* Tl2TiO3 in No. 62: r²SCAN ε∞ (r2SCAN) 5.13
* SbO(PO4) in No. 19, temperature: 300: Boltzmann equation in the hybrid HSE06 average lattice thermal conductivity at 300 K from the Boltzmann transport equation (HSE06) 5.67 W/(m·K), lattice contribution to the thermal conductivity at 300 K, minimized over direction (Boltzmann equation, HSE06 hybrid functional) 3.31 W/(m·K), κL anisotropy (max/min) at 300 K from the HSE06 phonon BTE 2.72, avg. phonon linewidth/frequency (300 K, BTE, HSE06) 1.24 %, wave-like tunneling fraction of κL at 300 K from the Boltzmann transport equation with HSE06 4.90 %
* Mo2C in P-31m: r²SCAN+rVV10 mass density 9.12 g cm⁻³, decomposition energy (negative if stable) 19 meV atom⁻¹, cohesive energy per atom 6.70 eV/atom, DOS at the Fermi level 0.63 per eV per atom; vs lab value: Mo2C (hexagonal, P63/mmc): density 8.9 g/cm³; Mo2C (β, hexagonal, P63/mmc): cohesive energy 7.18 eV per atom (atomization energy from thermochemical data at 298 K)
* PtVO4 in No. 109: r²SCAN maximum local magnetic moment 0.84 μ_B, saturation magnetization 0.00 T, energy advantage of parallel spin alignment over the best alternative arrangement -6 meV per magnetic atom
* Zr4GaC2 in No. 194, spin-orbit: if heavy: phonons alone in r²SCAN, at 300 K ρph(300 K) 41.81 uOhm cm, electronic mean free path ℓ at T = 300 K 7.2 nm
* KCuZrS3 in Cmcm: HSE06 calculated VBM–CBM gap 1.46 eV; vs lab value: band gap 1.4 eV (powder, diffuse reflectance)
* PdVO4(110) slab in No. 109: r²SCAN E_surf 0.48 J/m²
* In2TeO6 in P321: Meep, on r²SCAN with the gap of HSE06 efficiency η of a metalens zone (λ = 532 nm) 24.6 %
* Bi2FeO6 in No. 150: r²SCAN+U average volume per atom 12.9 A^3/atom
* VCoP in No. 62: r²SCAN maximum local magnetic moment 1.23 μ_B, saturation magnetization 0.00 T, absolute spin polarisation at the Fermi level 0.00 %, energy advantage of parallel spin alignment over the best alternative arrangement -33 meV per magnetic atom
* hashemite (BaCrO4): r²SCAN mass density 4.55 g cm⁻³, decomposition energy (negative if stable) -177 meV atom⁻¹, cohesive energy per atom 5.40 eV/atom; vs lab value: density 4.498 g/cm³ (293 K)
* VTe in No. 129: r²SCAN+rVV10 mass density 5.83 g cm⁻³, decomposition energy (negative if stable) 307 meV atom⁻¹, cohesive energy per atom 4.05 eV/atom
* In2Te2Se in No. 9: AMSET without the carriers' screening of phonons (r²SCAN's bands fitted to HSE06's, with spin-orbit coupling) p-type carrier mobility at 600 K computed with AMSET 14 cm²/Vs, AMSET power factor S²σ at optimal hole doping at 600 K 6.6 μW/(cm K²), Seebeck coefficient calculated with AMSET at 600 K and a hole concentration of 10¹⁹ cm⁻³ 361 uV/K, p-type zT_max at 600 K for an assumed κ_lat 0.30, hole drift mobility along the second-best axis at T = 600 K from AMSET 14 cm²/Vs, intrinsic hole–polar-phonon scattering rate at 600 K 179.7 per ps
* GaAlN2 in Pmc21: MPB, on r²SCAN with the gap of HSE06 minimum center-to-center spacing of two waveguides at a wavelength of 450 nm 692 nm
* ZnInON in Pmc21: r²SCAN average volume per atom 13.7 A^3/atom
* Na3BeAlSi2O8 in P21212: r²SCAN average volume per atom 11.9 A^3/atom
* Bi2SnS4 in No. 166: rev-vdW-DF2 magnetization M 0.00 μB per atom
* 1T-SnSe2, temperature: 900, bands: hse06, carriers: holes, doping: 19: phonons at Γ and the response to a field (r²SCAN+rVV10) AMSET input static dielectric constant ε0 16.6, effective polar-mode energy Epo 27 meV
* Mg3PtAl3Ge2 in No. 189: GGA-PBEsol E_form -0.47 eV/atom
* ordered InTe0.5Se0.5 in No. 187: r²SCAN+rVV10 modulus of rigidity 14 GPa, E 36 GPa
* Li5Ti8O16 in No. 1: r²SCAN modulus of rigidity 99 GPa, E 248 GPa
* CuCo4InSe8 in No. 216: Boltzmann equation in the hybrid HSE06 wave-like tunneling fraction of κL at 300 K from the Boltzmann transport equation with HSE06 2.08 %, κL anisotropy (max/min) at 300 K from the HSE06 phonon BTE 1.00, lattice contribution to the thermal conductivity at 300 K, minimized over direction (Boltzmann equation, HSE06 hybrid functional) 9.60 W/(m·K), HSE06 average phonon linewidth-to-frequency ratio at 300 K 0.9 %, HSE06 lattice thermal conductivity κ_lat at 300 K, averaged over x, y and z 9.6 W/(m·K)
* Hf5N2 in No. 15: r²SCAN photon-energy span of the hyperbolic band 0.00 eV, C*ab 2, CIELAB lightness 73, a* value 1, b* color value (+ yellow, − blue) 2, smallest eigenvalue of the plasma frequency tensor 2.13 eV
* YAl3C3 in No. 194: r²SCAN average volume per atom 12.5 A^3/atom